(110)-oriented CaZrIr2 surface in P4/mmm, 9.1 Å film by hybrid DFT (HSE06) -> calculated band gap 0.00 eV
Zn4SiGe3O12 in P-1 by evGW@r2SCAN -> calculated band gap 5.30 eV
(110)-oriented HfCrFeAl surface in F-43m, 4.3 Å film by DFT-PBEsol -> calculated band gap 0.00 eV
(110)-oriented Mn4FePtNi4 surface in P4/m, 14.1 Å film by hybrid DFT (HSE06) -> calculated band gap 0.00 eV
(11-20)-oriented PtAu3 surface in R-3m, 4.3 Å film by hybrid DFT (HSE06) -> calculated band gap 0.00 eV
Zr8Ir3Rh3Co2 in Cm by HSEsol -> calculated band gap 0.00 eV
WMoS3Se in P2/m by rVV10 -> calculated band gap 0.72 eV
(001)-oriented NiWO4 surface in P21/c, 10.0 Å film by hybrid DFT (HSE06) -> calculated band gap 3.29 eV; vs experimental value: NiWO4 (P2/c): optical gap = 3.0 eV (from a Tauc plot that assumes an indirect gap, at room temperature, by optical absorption, on a platelet of compacted powder)
(010)-oriented SrNiF4 surface in Cmc21, 21.5 Å film by HISS (remark: not the ground state) -> calculated band gap 7.00 eV
(101)-oriented RhSn2 surface in I4/mcm, 6.4 Å film by HISS -> calculated band gap 0.00 eV; vs experimental value: bulk RhSn2 (C16, I4/mcm): band gap = 0 eV (a metal, no gap)
(001)-oriented Zr6N2O surface in Pnnm, 9.7 Å film by DFT (r2SCAN) -> calculated band gap 0.00 eV
V8Au in I4/mmm, (100) surface, 13.3 Å film by HISS -> calculated band gap 0.00 eV